Calculated properties

DFT (LDA) run on MgGeO2 (space group Cmc21), +1.5% uniaxial strain along [010], other dimensions held finished: mean electron effective mass = 0.40 m_e
DFT-PBEsol run on ZrNbTi2Si4 (space group Cmmm) finished: volume = 15.4 Å³/atom
PET-OMAD-S (machine-learned potential) run on Ta3VC2N2 (space group P3m1) finished: bulk modulus = 295 GPa
SCAN run on In2AlPSb2 (space group Cm) (remark: doubtful: it includes the strain energy of another functional's geometry) finished: formation energy = -0.23 eV/atom
DFT-r2SCAN run on Zr3W3C5 (space group Cm) finished: density of states within about 0.4 eV of the Fermi level = 0.355 states/eV per atom
PBE+D3(BJ) run on cinnabar (HgS) (space group P3221), -3% biaxial strain in the (0001) plane finished: volume = 22.9 Å³/atom; vs measured: unstrained HgS (P3221): volume = 23.55 Å³/atom (diffraction)
DFT-PBE run on NiPt (space group P2), +1.6% uniaxial strain along [001] finished: density of states within about 0.2 eV of the Fermi level = 1.573 states/eV per atom, spin polarisation near the Fermi level = -58.70 %, largest spin moment on one atom = 0.816 μB, energy relative to the unstrained cell = 2.487 meV/atom, uniaxial stress, positive in tension = 3.662 GPa; vs measured: unstrained Ni0.5Pt0.5 (alloy, Fm-3m): ordered moment = 0.28 μB (for Ni, magnetic diffuse neutron scattering)
DFT-r2SCAN run on La2AsO2 (space group I4/mmm) finished: volume = 21.4 Å³/atom
DFT-PBEsol run on HfTiZr2O8 (space group I-42m) (remark: without LO-TO splitting) finished: highest zone-center phonon frequency = 733 cm-1
DFT-r2SCAN run on Mg2SiO4 (space group P-3m1) finished: volume = 10.4 Å³/atom; vs measured: Mg2SiO4 (Pnma): volume = 10.34 Å³/atom (diffraction)
B3LYP run on cubic BaTiO3 finished: calculated band gap = 3.62 eV; vs measured: band gap = 3.41 eV (thermal gap from high-temperature equilibrium conductivity (above 600 C), conductivity minimum vs PO2)
DFT-PBEsol run on In4P2AsSb (space group P-42m) finished: elastic constant C44 = 33.60 GPa, Poisson's ratio (Hill average) = 0.300, Vickers hardness (empirical estimate) = 3.888 GPa, longitudinal speed of sound in a polycrystal = 4.140 km/s, transverse speed of sound in a polycrystal = 2.211 km/s, elastic Debye temperature = 241.3 K
B3LYP run on willemite-II Si3N4 finished: calculated band gap = 6.16 eV; vs measured: Si3N4 (amorphous): band gap = 5.0 eV (stoichiometric)
DFT-PBEsol run on Sc4Ir7Co (space group C2/m), +0.8% uniaxial strain along [001] finished: density of states within about 0.4 eV of the Fermi level = 0.844 states/eV per atom, energy relative to the unstrained cell = 0.938 meV/atom, uniaxial stress, positive in tension = 2.385 GPa
MACE-MPA-0 (machine-learned potential) run on Sc2LaAlO6 (space group R3) finished: volume = 12.2 Å³/atom
rev-vdW-DF2 run on GeF2 (space group P212121), -0.5% biaxial strain in the (100) plane finished: longest distance from F to its first shell of neighbours = 1.922 Å, strain normal to the (100) plane = 0.737 %